With MACE-MPA-0 (machine-learned potential), we obtain for tetragonal Rh2CoAl3 (#123) a B0 of 201 GPa.
With DFT-HSE06, we obtain for trigonal MoWAl10 (#149) a B0 of 134 GPa.
With PET-OMat-S (machine-learned potential), we obtain for hexagonal NiSe a B0 of 110 GPa.
With r²SCAN+rVV10, we obtain for Mg2Pb4I11Br (Pm) a B0 of 15 GPa.
Calculations on trigonal MgPb3Sn2Se6 (#156) with DFT-r2SCAN yield a B0 of 54 GPa.
With DFT-PBEsol, we obtain for monoclinic Co5B2 (#15) a B0 of 273 GPa.
Calculations on C15 LaNi2 (Fd-3m) with DFT-PBEsol yield a B0 of 118 GPa.
With DFT-PBEsol, we obtain for orthorhombic CaYCo2Si (#44) a B0 of 85 GPa.
With PET-OMat-S (machine-learned potential), we obtain for monoclinic Yb4SiSe3 (#13) a B0 of 76 GPa.
Calculations on cubic Ba2SrMoO6 (#225) with PET-OMAD-S (machine-learned potential) yield a B0 of 111 GPa.
Calculations on Y2MnNi4Sb3 (P-4m2) with DFT-PBEsol yield a B0 of 120 GPa.
With PET-OMat-S (machine-learned potential), we obtain for tetragonal Co4Al3Si (#123) a B0 of 183 GPa.
Calculations on monoclinic NaKIn2O2 (#8) with MACE-MPA-0 (machine-learned potential) yield a B0 of 23 GPa.
Calculations on orthorhombic Mn4Ni3Al (#71) with MACE-MPA-0 (machine-learned potential) (remark: doubtful: it relaxed to a cell whose proportions differ from the given one's by over 8%) yield a B0 of 102 GPa.
Calculations on Mg2Ni3As (R-3m) with PET-OMat-S (machine-learned potential) yield a B0 of 116 GPa.
Calculations on MgZnLa2In2 (Cmcm) with PET-OMat-S (machine-learned potential) yield a B0 of 44 GPa.
With MACE-MPA-0 (machine-learned potential), we obtain for tetragonal Ir3Co4Rh (#99) a B0 of 274 GPa.
With PET-OMAD-S (machine-learned potential), we obtain for tetragonal CdZnS2 (#123) a B0 of 84 GPa.
With PET-OMat-S (machine-learned potential), we obtain for tetragonal Sn13C (#119) a B0 of 39 GPa.
With DFT-r2SCAN, we obtain for tetragonal Pd5AuSb (#123) a B0 of 156 GPa.
Calculations on hexagonal BaNi2Ge (#194) with SevenNet-l3i5 (machine-learned potential) yield a B0 of 70 GPa.
Calculations on tetragonal TaTiCoIn (#99) with PET-OMat-S (machine-learned potential) yield a B0 of 132 GPa.
With GFN1-xTB (tight binding), we obtain for Sn3GeSi2 (C2221) a B0 of 58 GPa.
With DFT-PBEsol, we obtain for trigonal B6P3AsSb2 (#156) a B0 of 136 GPa.
Calculations on tetragonal SrPO3 (#139) with DFT-PBEsol yield a B0 of 176 GPa.
With SevenNet-l3i5 (machine-learned potential), we obtain for monoclinic Co7Ni3 (#12) a B0 of 184 GPa.
Calculations on rhombohedral Li2SnF6 (#146) with DFT-PBEsol yield a B0 of 34 GPa.
With DFT-PBEsol, we obtain for AlB2-type WB2 a B0 of 340 GPa. Experiment gives WB2 (P63/mmc) a bulk modulus of 349 GPa (powder, ultrasonic).
Calculations on tetragonal CrFe5Pd2 (#139) with rVV10 (remark: doubtful) yield a B0 of 112 GPa.
With DFT-r2SCAN, we obtain for monoclinic Cs2Te5 (#12) a B0 of 14 GPa.
With PET-MAD-S 1.6 (machine-learned potential), we obtain for Cu2HgSiSSe3 (Cm) a B0 of 64 GPa.
Calculations on hexagonal CaHOBr (#186) with MACE-MPA-0 (machine-learned potential) yield a B0 of 45 GPa.